Q: What does optB86b-vdW give for Ca3Ta2O3S4 (P63)?
A: The density of electronic states g(E) within roughly 0.4 eV on either side of the Fermi level is 0.273 states/eV per atom.

Task: estimate the PBEsol result for CrMn2Rh12W (I4/mmm).
Answer: density of electronic states g(E) within roughly 0.4 eV on either side of the Fermi level 0.929 states/eV per atom, spin polarisation of the electronic states near the Fermi level 30.81 % and largest on-site spin moment 3.101 Bohr magnetons

Q: What does LDA give for CHf6N5 (C2/m) (uniaxially strained by -2.4% along [010])?
A: The density of electronic states g(E) within roughly 0.4 eV on either side of the Fermi level is 0.260 states/eV per atom.

Q: What does HSE06 give for Ge3La4Se3Y2 (C2/m)?
A: The density of electronic states g(E) within roughly 0.4 eV on either side of the Fermi level is 0.217 states/eV per atom.

Task: estimate the r2SCAN+rVV10 result for Ag4AlGaY6 (C2/m) (biaxially strained by +2.4% in the (010) plane).
Answer: density of electronic states g(E) within roughly 0.4 eV on either side of the Fermi level 0.733 states/eV per atom

Q: What does LDA give for InMn2Pd4Sn (R-3m) (spin-polarized, FM)?
A: The density of electronic states g(E) within roughly 0.4 eV on either side of the Fermi level is 0.514 states/eV per atom, the spin polarisation of the electronic states near the Fermi level is -24.77 % and the largest on-site spin moment is 3.649 Bohr magnetons.

Experimentally, unstrained MnN (theta-MnN, tetragonally distorted NaCl type, I4/mmm) has an ordered moment of 3.3 μB (for Mn, 300 K, neutron powder diffraction).
Q: What does HSE06 give for MnN (manganese mononitride) (I4/mmm) (biaxially strained by +2% in the (100) plane)?
A: The density of electronic states g(E) within roughly 0.4 eV on either side of the Fermi level is 0.205 states/eV per atom and the largest on-site spin moment is 3.636 Bohr magnetons.

Q: What does MS0 give for As2Sb2TiZr3 (P-3m1) (P3m1 site ordering, fraction of unlike pairs = 5%) (remark: doubtful: a label or description may not fit the structure that was computed)?
A: The density of electronic states g(E) within roughly 0.4 eV on either side of the Fermi level is 0.357 states/eV per atom.